First-principles data

α-AgGaO2 (R-3m, rhombohedral), +2% uniaxial deformation along [11-20]; PBEsol; cell volume per atom 12.0 Å³ per atom [observed: unstrained AgGaO2 (Pna21): volume 13.59 Å³/atom (293 K, diffraction)]